{"compound": "Cu2CoAl", "space_group": "No. 156", "system": "cell parameters taken from Ir2CoAl", "method": "LDA (VWN)", "remark": "doubtful", "highest spin moment of any atom [μ_B]": 1.144}
{"compound": "α-molybdenum diboride", "space_group": "No. 191", "method": "SCAN", "remark": "doubtful: it includes the strain energy of another functional's geometry", "total energy with respect to the P63/mmc structure [meV per atom]": 169.2}
{"compound": "Ti3HfCN3", "space_group": "No. 160", "system": "(0001)-plane biaxial strain: -1%", "method": "PET-OMat-S (machine-learned potential)", "V/N [Å^3/atom]": 10.2}
{"compound": "ZrO2", "space_group": "Pca21", "method": "r²SCAN", "calculated smallest direct gap [eV]": 4.500, "lab value": "ZrO2 (monoclinic, P21/c): smallest direct gap = 5.3 eV (electron energy loss spectroscopy)"}
{"compound": "WHfS4", "space_group": "No. 164", "method": "SCAN", "average DOS within approximately ±0.4 eV of the Fermi level [states/eV per atom]": 0.107}
{"compound": "Ti7Co6B8", "space_group": "P6/m", "method": "PBE", "magnetization M [Bohr magnetons per atom]": 0.00}
{"compound": "Cd4SeTe3", "space_group": "P4/mmm", "method": "PBEsol", "K_0 [GPa]": 59}
{"compound": "hafnium titanate", "space_group": "No. 47", "system": "under uniaxial strain of -1.5% in the [010] direction", "method": "r²SCAN", "hole eff. mass (directional harmonic avg.) [m_e]": 2.033, "ΔE vs. the undeformed cell [meV per atom]": 3.671, "σ (uniaxial, tension positive) [GPa]": -6.625}
{"compound": "K2MnS2", "space_group": "Ibam", "system": "+0.8% uniaxial strain along [100]", "method": "PBEsol", "hole eff. mass (directional harmonic avg.) [m_e]": 0.922, "highest spin moment of any atom [μ_B]": 4.058, "ΔE vs. the undeformed cell [meV per atom]": 0.040, "σ (uniaxial, tension positive) [GPa]": 0.179, "lab value": "unstrained K2MnS2 (orthorhombic K2MnS2 type, Ibam): ordered moment = 2.279 μB (single crystal, for Mn, 4 K, single-crystal neutron diffraction)"}
{"compound": "β-magnesium arsenide", "method": "PBEsol", "hole eff. mass (directional harmonic avg.) [m_e]": 0.167}
{"compound": "Cd4CCl4", "space_group": "No. 139", "method": "PBEsol", "V/N [Å^3/atom]": 18.8}
{"compound": "MnFe3", "space_group": "No. 123", "system": "(100)-plane biaxial strain: +1%", "method": "PET-OMat-S (machine-learned potential)", "V/N [Å^3/atom]": 11.3}
{"compound": "β-silver telluride", "space_group": "No. 14", "system": "(010)-plane biaxial strain: -0.8%", "method": "r²SCAN", "V/N [Å^3/atom]": 22.9, "lab value": "unstrained Ag2Te (P21/c): volume = 22.56 Å³/atom (297 K, diffraction)"}
{"compound": "BaSrZrGeO6", "space_group": "No. 216", "system": "cell parameters taken from BaSrZrSnO6", "method": "r²SCAN", "calculated smallest direct gap [eV]": 3.687}
{"compound": "ferroelectric sodium nitrite", "system": "+1.6% uniaxial deformation along [001], cell otherwise fixed", "method": "MACE-MPA-0+D3(BJ) (machine-learned potential)", "remark": "without LO-TO splitting", "highest-frequency Γ mode without LO–TO splitting [cm-1]": 1321, "lab value": "unstrained NaNO2 (ferroelectric, Imm2): highest zone-centre phonon = 1320 cm⁻¹ (298 K, nu1 internal mode, A1; only TO frequencies listed)"}
{"compound": "TaNbSb2", "space_group": "No. 44", "method": "PBEsol", "remark": "doubtful", "G_VRH [GPa]": 52.83, "E_Hill [GPa]": 141.1, "ν (Hill average)": 0.335, "longitudinal sound velocity v_l (polycrystalline) [km/s]": 4.531, "v_t (polycrystal) [km/s]": 2.256, "Debye temperature from elastic constants [K]": 274.5}